First-principles data

Ag3CuSn2 (Amm2) by r2SCAN → DOS within ~0.2 eV of EF 0.276 states/eV per atom
Nd2CuO4 (I4/mmm), at 3 GPa by PBEsol → DOS within ~0.2 eV of EF 1.664 states/eV per atom, near-EF spin polarization 95.47 %, highest spin moment of any atom 2.707 μ_B; vs lab value: Nd2CuO4 (I4/mmm): ordered moment 1.3 μB (for Nd, roughly, at 0.4 K, by neutron scattering, on a single crystal)
WGe4C5 (R3m) by r2SCAN → DOS within ~0.2 eV of EF 0.136 states/eV per atom
NaAu2PO4 (I-42m) by LDA → DOS within ~0.2 eV of EF 0.133 states/eV per atom
HfTi2N (Cmmm) by BLYP → DOS within ~0.2 eV of EF 0.475 states/eV per atom, Fermi-surface average of vF 3.409 10⁵ m/s
Co3B2 (Imma), on the lattice of Ir3B2 by PBEsol → DOS within ~0.2 eV of EF 0.907 states/eV per atom, near-EF spin polarization -32.05 %, highest spin moment of any atom 0.710 μ_B
Nb6MoPd (I4/mmm), -0.5% biaxial strain in the (110) plane by r2SCAN → DOS within ~0.2 eV of EF 0.733 states/eV per atom, strain-induced change in total energy 0.834 meV per atom, half-trace of the in-plane stress tensor (compression negative) -1.305 GPa
Zr2NbSb (P4/mmm) by HSE06 → DOS within ~0.2 eV of EF 0.403 states/eV per atom, Fermi-surface average of vF 5.517 10⁵ m/s
NiPtCuAl5 (P4mm) by LDA → DOS within ~0.2 eV of EF 0.346 states/eV per atom
Hf4Co2NiPt (Pm), at 10 GPa by OFR2 → DOS within ~0.2 eV of EF 0.668 states/eV per atom
TiMoN2 (P63/mmc), +1.5% shear strain between [1-100] and [0001] by LAK → DOS within ~0.2 eV of EF 0.422 states/eV per atom
MnCoNbSi2 (I-4m2) by LDA (remark: not the ground state) → DOS within ~0.2 eV of EF 1.017 states/eV per atom, near-EF spin polarization -49.61 %, highest spin moment of any atom 1.266 μ_B
RhInCu2 (Pmm2), on the lattice of RhAgCu2 by MS-B86bl → DOS within ~0.2 eV of EF 0.452 states/eV per atom
Nb3B2 (P4/mbm), +2% uniaxial strain along [110] by r2SCAN → DOS within ~0.2 eV of EF 0.254 states/eV per atom, strain-induced change in total energy 6.035 meV per atom, longitudinal stress in uniaxial tension (+) or compression (−) 7.700 GPa
D03 Fe3Al, +1% biaxial strain in the (111) plane by WC → DOS within ~0.2 eV of EF 0.869 states/eV per atom, Fermi-surface average of vF 2.583 10⁵ m/s, near-EF spin polarization -50.45 %, highest spin moment of any atom 2.345 μ_B; vs lab value: unstrained Fe3Al (D03, Fm-3m): ordered moment 1.46 μB (for Fe, Fe1 site)
Hg4Ag (I4/m) by r2SCAN → DOS within ~0.2 eV of EF 0.270 states/eV per atom
ZrHfCu (I4mm) by optB86b-vdW → DOS within ~0.2 eV of EF 0.563 states/eV per atom, Fermi-surface average of vF 3.869 10⁵ m/s
Au3In2 (P-3m1) by rSCAN → DOS within ~0.2 eV of EF 0.258 states/eV per atom
NiAuIn4 (P4/mmm) by TM → DOS within ~0.2 eV of EF 0.352 states/eV per atom
ScNiNS (P4/mmm) by r2SCAN → DOS within ~0.2 eV of EF 0.366 states/eV per atom, Fermi-surface average of vF 5.826 10⁵ m/s
Sr2TiNbO6 (I4/m) by r2SCAN → DOS within ~0.2 eV of EF 0.219 states/eV per atom
Na2ScTiO4 (P2/m), on the lattice of Na2ScCrO4 by r2SCAN → DOS within ~0.2 eV of EF 0.268 states/eV per atom, near-EF spin polarization 98.50 %, highest spin moment of any atom 0.787 μ_B
InBN2 (P-3m1) by OFR2 → DOS within ~0.2 eV of EF 0.223 states/eV per atom
TiFeN (P4/nmm) by SCAN → DOS within ~0.2 eV of EF 0.448 states/eV per atom, near-EF spin polarization -24.26 %, highest spin moment of any atom 2.750 μ_B